Simulation summary

Within HSE06 hybrid DFT, WTi (space group Cmmm) is found to have a mean atomic volume of 16.0 Å³ per atom.
Within DFT (PBEsol), Au5Ta (space group C2/m) ((001) plane strained biaxially by +3%, remaining dimensions unchanged) is found to have a density of states N(E) averaged over approximately EF ± 0.2 eV of 0.496 states/eV per atom, a total energy per atom referenced to zero strain of 35.08 meV per atom and a mean in-plane stress σ∥ (positive = tensile) of 9.938 GPa.
Within DFT (PBEsol), Hg3MgO4 (space group I4/mmm) is found to have a lowest optical-branch frequency at the BZ center (negative for an imaginary mode) of 49.57 cm-1, a reflectivity at 589 nm of 26.73 %, an optical constant n at 589 nm of 2.822, an extinction coefficient κ (λ = 589 nm) of 0.893, an optical constant n at 193 nm of 1.681 and an extinction coefficient κ (λ = 193 nm) of 0.833.
Bi4Pb2ZnCd (space group I-4) was studied in optB88-vdW, where its density of states N(E) averaged over approximately EF ± 0.2 eV equals 0.234 states/eV per atom.
TiPbF6 (space group Fm-3m) was studied in DFT (PBEsol), where its bulk modulus equals 55 GPa.
Within PBEsol+U, Cd2PbZnSe4 (space group I-42m) is found to have an effective mass of electrons of 0.29 mₑ.
Al5RhTi2 (space group Cmmm) was studied in rev-vdW-DF2, where its formation energy from the elements equals -0.57 eV atom⁻¹.
Within DFT (PBEsol), YFr3F6 (space group I4/m) is found to have a computed minimum direct band gap of 5.614 eV.
Within DFT (PBEsol), Ga4Rh3Ru (space group P4/mmm) is found to have an elastic stiffness c33 of 341.7 GPa, an elastic stiffness c44 of 89.98 GPa, a Poisson's ratio (Hill) of 0.316, a polycrystalline longitudinal elastic wave velocity vl of 5.610 km/s, a speed of sound (shear waves, polycrystal) of 2.910 km/s and a Debye characteristic temperature from elastic data of 408.4 K.
Within r2SCAN meta-GGA, PdSi2 (space group Fm-3m) (remark: without LO-TO splitting) is found to have a highest phonon wavenumber at q = 0 (without LO–TO splitting) of 264 cm-1.
Within MACE-MPA-0 (machine-learned potential), Al2W2Ti (space group P4/mbm) is found to have a bulk modulus of 259 GPa.
Within PET-OMat-S (machine-learned potential), AlCu2La (space group P6_3/mmc) is found to have an elastic stiffness c44 of 22.31 GPa, a Poisson's ratio (Hill) of 0.318, a polycrystalline longitudinal elastic wave velocity vl of 4.209 km/s, a speed of sound (shear waves, polycrystal) of 2.174 km/s and a Debye characteristic temperature from elastic data of 267.9 K.
Experimentally, unstrained AlCo2Ta (L2_1, Fm-3m) has a saturation moment per atom of 0.375 μB. AlCo2Ta (space group Fm-3m) ((001)-plane biaxial strain: -0.75%) was studied in r2SCAN+SOC, where its magnetic moment per atom equals 0.50 Bohr magnetons per atom.
BiAuSr (space group P-6m2) was studied in PET-OMat-S (machine-learned potential), where its formation energy from the elements equals -0.68 eV atom⁻¹.
Within HSE06 hybrid DFT, Zn2RuZr3 (space group P4/mmm) is found to have an elastic stiffness c33 of 174.1 GPa, an elastic stiffness c44 of 70.64 GPa, a Poisson's ratio (Hill) of 0.288, a polycrystalline longitudinal elastic wave velocity vl of 5.377 km/s, a speed of sound (shear waves, polycrystal) of 2.936 km/s and a Debye characteristic temperature from elastic data of 372.0 K.
CaRbCsClI3 (space group Imm2) was studied in AM05 (remark: doubtful: it includes the strain energy of another functional's geometry), where its formation energy from the elements equals -1.77 eV atom⁻¹.
Cd4HgSTe4 (space group R3m) ((0001)-plane biaxial strain: -0.8%) was studied in PBEsol+D3, where its computed band gap Eg equals 0.00 eV.
RuTa2Ti (space group I4/mmm) was studied in DFT (PBEsol), where its computed band gap Eg equals 0.00 eV.
SnGeCO6 (space group P312) was studied in evGW0@r2SCAN, where its computed minimum direct band gap equals 3.298 eV.
Within vdW-DF2, Sc4C2SbTe (space group P-6m2) is found to have a formation energy from the elements of -0.83 eV atom⁻¹.
Within GAM, AlGa3InSb5 (space group R3m) ((0001)-plane biaxial strain: -1%) (remark: without LO-TO splitting) is found to have a highest phonon wavenumber at q = 0 (without LO–TO splitting) of 298 cm-1.
AlCuLu (space group P6_3/mmc) was studied in PET-OMAD-S (machine-learned potential), where its mean atomic volume equals 17.9 Å³ per atom.
In experiments on unstrained PbS (Fm-3m), the highest zone-centre phonon is 65.04 cm⁻¹ (300 K, zone-centre TO phonon). Within MACE-MPA-0 (machine-learned potential), galena (lead monosulfide) (ε = +1% along [110], all other strain components zero) (remark: without LO-TO splitting) is found to have a highest phonon wavenumber at q = 0 (without LO–TO splitting) of 15 cm-1.
Be5CaAs4 (space group P-3m1) was studied in LAK, where its effective mass of electrons equals 0.43 mₑ.
Si5Ge3Sn2 (space group R3m) (at p = 2 GPa) was studied in HSE06 hybrid DFT, where its mean atomic volume equals 23.0 Å³ per atom.
Within DFT (PBEsol), CuAu-ordered GaAlN2 (space group P-4m2) (remark: doubtful: two programs disagree under PBEsol) is found to have an orientation-averaged phonon thermal conductivity at 300 K of 132.7 W/(m K) and a lattice thermal conductivity κL along c at 300 K of 106.7 W/(m K).
Within DFT (PBEsol), AuAg9 (space group P4/mmm) is found to have a bulk modulus of 125 GPa.
YIn2AlN4 (space group Pm) was studied in rMS-RPBEl, where its effective mass of electrons equals 0.14 mₑ.
Within r2SCAN+rVV10, GeZr2S3Se3 (space group P3m1) ((10-10)-plane biaxial strain: -0.75%) is found to have a lowest optical-branch frequency at the BZ center (negative for an imaginary mode) of 23.78 cm-1.
GeTiO4 (space group Cc) was studied in G0W0+BSE (remark: doubtful: the step to a band edge, which was taken from another method's bands, may not hold here), where its first bright exciton energy EX equals 5.244 eV.
Within r2SCAN meta-GGA, Mg2SeTe (space group I-42d) is found to have a lowest optical-branch frequency at the BZ center (negative for an imaginary mode) of 67.71 cm-1, an orientation-averaged phonon thermal conductivity at 300 K of 11.05 W/(m K), a lattice thermal conductivity perpendicular to the c axis at 300 K of 11.23 W/(m K), a lattice thermal conductivity κL along c at 300 K of 10.67 W/(m K) and an isotopically pure lattice thermal conductivity κ_pure at 300 K, averaged over x, y and z of 11.62 W/(m K).
Within PET-OMat-S (machine-learned potential), ZnIrBa2O6 (space group Fm-3m) ((001)-plane biaxial strain: -1%) (remark: not the ground state; without LO-TO splitting) is found to have a highest phonon wavenumber at q = 0 (without LO–TO splitting) of 711 cm-1.